Calculated properties

formula, space group, case, theory, remark, result, measured
TiIr5, No. 65, -, HSE06, -, V/N 14.1 Å^3/atom, -
Rh3AuZn2, No. 123, -, SOGGA, -, density of states within about 0.4 eV of the Fermi energy 1.089 states/eV per atom, -
B2NP, No. 115, at 6 GPa, PBE0, -, calculated minimum direct band gap 2.071 eV, -
AgAlP2Se5S, P1, -, rVV10, -, VRH shear modulus G 15.06 GPa; polycrystalline Young's modulus (Hill) 39.00 GPa; Poisson's ratio (Hill) 0.295, -
Tl3SbSe3, R3m, -, PBEsol, -, lowest optical-branch frequency at the BZ center (negative for an imaginary mode) 27.61 cm^-1, -
Ga5P3As2, No. 5, -, DD-RSH-CAM, -, calculated band gap 2.12 eV, "GaAs0.4P0.6 (alloy, F-43m): band gap = 2.1 eV (300 K)"
BaYAgS2Se, No. 63, -, PBEsol, -, ε_s 18.1, -
hexagonal zinc telluride, No. 186, -, HSEsol, -, calculated band gap 2.13 eV, "ZnTe (P63mc): band gap = 2.3 eV (nanostructure, micro-photoluminescence of single nanowires at room temperature)"
RbRhTe2, No. 166, -, M06-HF, -, calculated minimum direct band gap 5.586 eV, -
Hf2PtPd, No. 123, -, optB88-vdW, doubtful: it includes the strain energy of another functional's geometry, formation energy -0.83 eV per atom, -
MgZn4S3Te2, No. 160, -, PBEsol, doubtful: the gap is so narrow that the bands may be inverted, hole eff. mass (directional harmonic avg.) 0.329 m0, -
BaPt2Zn2, No. 139, -, PBEsol, -, lowest optical-branch frequency at the BZ center (negative for an imaginary mode) 60.35 cm^-1, -
InBAl3N5, No. 160, -, r2SCAN, -, hole eff. mass (directional harmonic avg.) 0.726 m0, -
GeSi2, I-4m2, +1.2% uniaxial strain along [001], GFN1-xTB (tight binding), -, V/N 22.8 Å^3/atom, -
calcium magnesium dioxide, No. 152, -, HSE06, -, calculated minimum direct band gap 5.140 eV, -
Mg2Zn2S3Te, Amm2, -, LDA, -, formation energy -1.04 eV per atom, -